Calculated properties

r²SCAN predicts that rhombohedral InScTl2O6 (R3) has an In 5s orbital occupancy per atom of 0.5, a band center ε_5s − E_VBM of occupied In states of -4.40 eV, an In 5p orbital occupancy per atom of 0.7, a band center ε_5p − E_VBM of occupied In states of -2.91 eV, an O 2p orbital occupancy per atom of 4.9 and a band center ε_2p − E_VBM of occupied O states of -1.71 eV. r²SCAN predicts that tetragonal Ga4CuPd (I4/mcm) has a first-neighbor distance r(Pd–Cu) of 2.57 angstrom and a first-neighbor distance r(Pd–Ga) of 2.62 angstrom. r²SCAN gives monoclinic Au4CuPd2 (C2/m) a magnitude of e²qQ/h at the Cu site of 4.53 MHz and a highest nuclear quadrupole resonance frequency of copper of 2.28 MHz. r²SCAN gives tetragonal Zr2N (I41/amd) an ω_p of 3.17 eV, an rms electron group velocity at E_F of 3.82 ×10⁵ m/s, a ρ_0λ product of 20.5 ×10⁻¹⁶ Ω m², a lowest Drude plasma frequency of 3.14 eV, a highest plasma frequency ω_p in any direction of 3.23 eV and a resistivity–mean free path product along the best axis of 19.5 ×10⁻¹⁶ Ω m². r²SCAN gives LiMg2Ir (Fm-3m) a mean Bader effective charge Q_B of Li of 0.84 e, a mean Bader effective charge Q_B of Mg of 1.50 e and a mean Bader effective charge Q_B of Ir of -3.83 e. HSE predicts that monoclinic PuLiBr3 (P21/m) has a calculated minimum direct energy gap of 1.16 eV. r²SCAN+rVV10 gives triclinic C34H24Cl2O6 (P-1) an E_above_hull of 249 meV per atom, an atomisation energy per atom of 5.27 eV/atom and a ρ_calc of 1.55 g/cm^3. r²SCAN+U+rVV10 shifted to the HSE06 gap gives triclinic Co2KRbBr8 (P1) a calculated energy difference ΔE (absorption onset minus band gap) of 0.03 eV, a direct-transition absorption onset at α = 10 × 10⁴ cm⁻¹ of 2.37 eV, an optical absorption coefficient for vertical transitions at a wavelength of 589 nm of 0.00 per μm and an ideal solar conversion efficiency of a 0.5 micron thick PV cell without phonon-assisted absorption of 19.0 %. r²SCAN predicts that monoclinic VTi4Se8 (C2/m) has a mean Bader effective charge Q_B of Ti of 1.66 e, a mean Bader effective charge Q_B of V of 1.28 e and a mean Bader effective charge Q_B of Se of -0.99 e. r²SCAN gives rhombohedral AgCu2NiSc4 (R-3m) a colour parameter L* of 67, an a* of 7, a CIELAB b* of 3 and a colour coordinate C* (CIELAB) of 8. When Lu2O3 (I213) is measured, the volume is 13.94 Å³/atom (diffraction). r²SCAN gives A-type lutetium oxide (P-3m1) an atomic volume of 12.7 A^3/atom. r²SCAN gives orthorhombic Cu2Ni4Mo (Cmmm) an electric field gradient V_zz at Mo of -5.22 ×10²¹ V/m², a molybdenum electric field gradient (EFG) asymmetry parameter of 0.65, a magnitude of e²qQ/h at the Mo site of 2.78 MHz, a highest nuclear quadrupole resonance frequency of molybdenum of 0.779 MHz, an electric field gradient V_zz at Cu of 1.43 ×10²¹ V/m² and a copper electric field gradient (EFG) asymmetry parameter of 0.15.